DFT results

With PBE, we obtain for rock-salt NaBr (Fm-3m) (remark: without LO-TO splitting) a top optical phonon of 126 cm⁻¹. Measurements on NaBr (Fm-3m) find a highest zone-centre phonon of 135 cm⁻¹ (film, far-infrared transmission).
Calculations on KTi2CP (P4mm) (-0.75% biaxial strain in the (110) plane) with MACE-MPA-0 (machine-learned potential) (remark: without LO-TO splitting) yield a top optical phonon of 421 cm⁻¹.
With PET-MAD-S 1.6 (machine-learned potential), we obtain for trigonal copper indium telluride (P3m1, #156) (remark: without LO-TO splitting) a top optical phonon of 195 cm⁻¹.
With PBEsol, we obtain for CsSnI2Br perovskite (P4/mmm) (+1.5% uniaxial strain along [100], other dimensions held) (remark: without LO-TO splitting) a top optical phonon of 47 cm⁻¹.
Calculations on AlSb (F-43m) (-2.4% uniaxial strain along [110]) with r2SCAN (remark: without LO-TO splitting) yield a top optical phonon of 320 cm⁻¹. As measured, unstrained AlSb (F-43m) has a highest zone-centre phonon of 319 cm⁻¹ (infrared reststrahlen reflectivity).
Calculations on rhombohedral ordered In0.625Al0.375P (R3m, #160) (R3m configuration, 25% heteroatomic pairs) with SevenNet-0 (machine-learned potential) (remark: without LO-TO splitting) yield a top optical phonon of 413 cm⁻¹.
Calculations on hcp Ir (P63/mmc) (-3% biaxial strain in the (0001) plane) with SevenNet-0 (machine-learned potential) (remark: without LO-TO splitting) yield a top optical phonon of 106 cm⁻¹.
With PBE, we obtain for Cs2PtC2 (P-3m1) (remark: without LO-TO splitting) a top optical phonon of 1778 cm⁻¹. Measurements on Cs2PtC2 (P-3m1) find a highest zone-centre phonon of 1835 cm⁻¹ (powder, Raman).
Calculations on trigonal SnSi5 (P3m1, #156) with PBE (remark: without LO-TO splitting) yield a top optical phonon of 477 cm⁻¹.
With PET-OMAD-S (machine-learned potential), we obtain for half-Heusler YNiBi (-3% (001) biaxial strain) (remark: without LO-TO splitting) a top optical phonon of 206 cm⁻¹.
Calculations on trigonal InAlPSb (P3m1, #156) (+0.75% (11-20) biaxial strain) with PBEsol (remark: without LO-TO splitting) yield a top optical phonon of 396 cm⁻¹.
Calculations on rhombohedral zinc silicon nitride (R3m, #160) with PBEsol (remark: without LO-TO splitting) yield a top optical phonon of 1003 cm⁻¹.